trigonal InAl2P3 [P3m1], uniaxially strained by -1% along [1-100] by GGA-PBE => strain energy 0.772 meV atom⁻¹, uniaxial tensile stress (negative in compression) -1.079 GPa
orthorhombic Pb2GeSiO8 [Cmm2], ε_biax = +1% in the (010) plane by GGA-PBEsol => volume per atom 11.3 A^3/atom
RhPtAl2 [P4/mmm] by GGA-PBEsol (remark: without LO-TO splitting) => highest-frequency Γ mode without LO–TO splitting 391 1/cm
rhombohedral InAlSb2 [R3m] by PET-MAD-S 1.6 (machine-learned potential) => Hill shear modulus 22.35 GPa, Young's modulus (Voigt–Reuss–Hill average) 57.74 GPa, single-crystal elastic constant C11 80.07 GPa, single-crystal elastic constant C12 31.24 GPa, single-crystal elastic constant C13 26.30 GPa, single-crystal elastic constant C33 87.82 GPa
monoclinic Al5PAs4 [Cm] by r²SCAN => volume per atom 22.4 A^3/atom
trigonal AgCuSn [P3m1] by r2SCAN+rVV10 (remark: doubtful) => average Fermi velocity 10.04 10⁵ m/s
monoclinic CrFeB8 [P2/m], uniaxial [100] strain of +3%, laterally clamped by GGA-PBEsol => mean nearest-neighbor separation 1.779 angstrom, distance from chromium to the closest atom in its first coordination shell 2.036 angstrom, maximum distance from Cr to its first-shell neighbors 2.268 angstrom
rhombohedral AlIn3NSb3 [R3m], ε_biax = +2.4% in the (0001) plane by PET-MAD-S 1.6 (machine-learned potential) => strain energy 9.994 meV atom⁻¹, direction-averaged in-plane stress σip (positive for tension) 2.375 GPa
3R-MoSe2, ε_biax = -0.75% in the (0001) plane by r2SCAN0 => calculated energy band gap 2.00 eV [observed: MoSe2 (3-layer polytype, R3m): optical gap 1.51 eV (nanostructure, 2 layers, photoluminescence)]
monoclinic SiGe2N4 [P2_1/m], [001]–[010] shear strain: +4.5% by HSE06@PBE => calculated energy band gap 4.21 eV
cubic Rb3PBr6 [Fm-3m], at p = 1 GPa by SevenNet-0 (machine-learned potential) => volume per atom 37.2 A^3/atom
monoclinic ScGaAl2N4 [Pm], uniaxially strained by +0.75% along [010] by GGA-PBEsol => a-axis length 5.089 angstrom, lattice parameter b 3.246 angstrom, c 5.619 angstrom, mass density 4.020 g/cm³, mean nearest-neighbor separation 1.917 angstrom, distance from scandium to the closest atom in its first coordination shell 2.024 angstrom
PbSnNF, freestanding sheet, -1.2% equibiaxial in-plane strain by PET-OMat-S (machine-learned potential) (remark: doubtful: it relaxed to a cell whose proportions differ from the given one's by over 8%) => strain energy 1.734 meV atom⁻¹, mean normal membrane stress (tension positive) -0.647 N/m
trigonal GeBiSb3Se7 [P3m1] by r2SCAN+rVV10 => electron effective mass 0.15 mₑ
cubic RbCdF3 [Pm-3m] by GGA-PBE (remark: without LO-TO splitting) => highest-frequency Γ mode without LO–TO splitting 375 1/cm
trigonal Co10NiPd [P3m1] by PET-OMat-S (machine-learned potential) (remark: without LO-TO splitting) => highest-frequency Γ mode without LO–TO splitting 291 1/cm